formula & symmetry & system & method & remark & result & measured \\
\hline
cubic As1 La3 S3 (100) & P2$_{1}$3, #198 & - & r2SCAN & - & NH$_{3}$ adsorption energy ΔE$_{ads}$ in the molecular state from r2SCAN -0.89 eV & - \\
trigonal Co4 Fe1 Ga1 & P3m1, #156 & - & r2SCAN & - & average volume per atom 11.4 Å³ per atom & - \\
rhombohedral Pb4 Sn1 Te5 & R$\bar{3}$m, #166 & - & r²SCAN+rVV10 & - & net magnetic moment μ 0.00 Bohr magnetons per atom & - \\
tetragonal Co1 Ga1 Mn1 & I4mm, #107 & - & r2SCAN & - & net magnetic moment μ 1.67 Bohr magnetons per atom & - \\
wurtzite-derived Mg$_{2}$PN$_{3}$ & - & - & HSE06 with spin-orbit coupling where it matters, over all directions & - & CBM effective mass 0.41 m₀ & - \\
tetragonal Ca1 Ir2 Si1 & I4$_{1}$/amd, #141 & - & r2SCAN & - & average volume per atom 18.1 Å³ per atom & - \\
alpha-zinc metaphosphate & - & - & an optimally tuned hybrid (PBE-based, with a spin-orbit correction) & - & theoretical band gap indirectness (E$_{dir}$ − E$_{g}$) from the optimally tuned hybrid 0.04 eV & - \\
trigonal Bi3 In1 O18 Si6 & P3, #143 & - & r²SCANh & - & ΔH$_{f}$ -2.45 eV per atom & - \\
A15 Nb3Sn & Pm-3n & - & LDA & - & bulk modulus B$_{0}$ 187 GPa & bulk modulus = 165 GPa (A15, 35 K, adiabatic) \\
orthorhombic Ag1 Ca1 Cr2 Mg28 O32 & Fmm2, #42 & - & HSE06 & - & theoretical VBM–CBM gap 2.43 eV & - \\
Zn8Ge8Sb15O & C2 & - & HSEsol & - & theoretical VBM–CBM gap 0.00 eV & - \\
monoclinic Sb3 Sc1 Te6 & P2$_{1}$/m, #11 & - & r²SCAN+rVV10 & - & average volume per atom 32.4 Å³ per atom & - \\
tetragonal Rh2 Ru1 (105) & I4/mmm, #139 & - & r2SCAN & - & work function 4.79 eV & - \\
monoclinic lanthanum orthoborate & - & - & HSE06 & - & average volume per atom 12.9 Å³ per atom & volume = 12.86 Å³/atom (diffraction) \\
Hf3TaRu4 & Im-3m & (100) surface & r2SCAN & - & surface energy 2.63 J/m² & - \\
La2Sn2O7 & Fd-3m & - & a search for surface states (r²SCAN) & a learned potential puts a cut that couldn't be used 0.37 J/m² lower & theoretical in-gap extent of unoccupied surface states below the bulk CBM 0.66 eV; theoretical extent of occupied surface states into the band gap 1.36 eV; theoretical total in-gap energy width of surface states 2.02 eV & - \\